Calculated properties

| crystal | space group | system | theory | remark | result | measured |
|---|---|---|---|---|---|---|
| ordered Ge0.25Si0.75 | P3m1, No. 156 | - | PET-OMat-S (machine-learned potential) | - | ΔEf 0.0 eV atom⁻¹ | - |
| CaAlMn2Bi4 | Pmm2 | on the lattice of CaMgMn2Bi4 | GGA-PBEsol | doubtful: the result may have an error that comes from the set-up or the analysis | Al-site bond length averaged over the 12 nearest neighbours 3.218 Å | - |
| HgZn5Se5Te | P3m1, No. 156 | - | GGA-PBEsol | - | ΔEf -0.5 eV atom⁻¹ | - |
| ordered Ga0.5Al0.5Sb | Cm, No. 8 | - | GGA-PBEsol | - | average electron effective mass 0.07 m₀ | - |
| Ca2SbPO6 | Fm-3m, No. 225 | - | GGA-PBE | - | mass density 4.477 g/cm³; avg. NN distance rNN 1.991 Å; length of lattice vector a 7.872 Å; Ca-site bond length averaged over the 12 nearest neighbours 2.793 Å | - |
| InCuAgNi3 | P-6m2, No. 187 | P = 2.5 GPa | GGA-PBEsol | - | theoretical energy gap 0.0 eV | - |
| In2Ga4As5Sb | P3m1 | +1% uniaxial strain along [11-20] | GGA-PBEsol | - | average volume per atom 26 Å^3/atom | - |
| MoNbN2 | P-3m1, No. 164 | - | GGA-PBEsol | - | electronic density of states near the Fermi level (within about 0.2 eV) 0.401 states/eV per atom | - |
| InGaAlP3 | Imm2 | - | PET-OMat-S (machine-learned potential) | - | Voigt–Reuss–Hill shear modulus 40.69 GPa; polycrystalline Young's modulus (Hill) 102.7 GPa; Poisson's ratio (Voigt–Reuss–Hill average) 0.262; empirical Vickers hardness estimate 6.145 GPa; aggregate compressional wave velocity VP 5.813 km s⁻¹; transverse wave speed cT in a polycrystalline solid 3.303 km s⁻¹ | - |
| MgZnGe2O6 | R3 | +1.2% uniaxial strain along [11-20] | rigid-ion Morse (force field) | - | elastic strain energy 1.352 meV/atom; uniaxial stress (tension positive) 3.629 GPa | - |
| cubic perovskite TiSrO3 | - | - | PBEsol+U | - | theoretical minimum direct band gap 2.547 eV | smallest direct gap 3.75 eV (perovskite, ellipsometry) |
| ordered ZnS0.75Te0.25 | Cm, No. 8 | P = 8 GPa | B3PW91 | - | theoretical minimum direct band gap 2.306 eV | - |